Simulation summary

formula, space group, system, functional, result, measured
Zn2MgO3, "Cm, #8", "neutral oxygen monovacancy (VO) (site 4 of 6), 36-atom supercell", HSE06, calculated largest eigenvalue gap in the neighborhood of the Fermi level 2.923 eV; calculated ε(lowest unoccupied) − ε(highest occupied) 2.923 eV, "Zn2MgO3 (alloy, P63mc): band gap = 3.99 eV (film, optical transmission)"
Ta3Br8, P-3m1, "sheet, 1 layer", PBE+D3(BJ), "near-Fermi-level density of states (DOS, window half-width ≈ 0.2 eV) 0.501 states/eV per atom", -
Ni3Pt2Co3, "Pmmm, #47", -, PBE, "near-Fermi-level density of states (DOS, window half-width ≈ 0.4 eV) 1.233 states/eV per atom; spin polarisation near the Fermi level -60.00 %; maximum spin magnetic moment on a single atom 1.808 μ_B", -
Al4GaP5, "I-4m2, #119", "(100) facet, 3.9 Å slab", revPBE+D3(BJ), EA 3.66 eV, -
AgLiS, "I4/mmm, #139", -, revPBE+D3(BJ), calculated energy gap 2.08 eV, -
"silver(II,III) oxide", "P2_1/c, #14", "(010) facet, 9.2 Å slab", PBE+D3(BJ), calculated energy gap 0.00 eV, -
Sc5AlN6, C2/m, "(100) surface, 14.2 Å film", PBE, mean nearest-neighbour (NN) spacing 2.135 angstrom; film thickness t from the outermost nuclear positions 12.34 angstrom; minimum interatomic distance 1.978 angstrom, -
PtNiAl3, P3m1, "(11-20) surface, 6.2 Å film", PBE, work function Φ 4.61 eV, -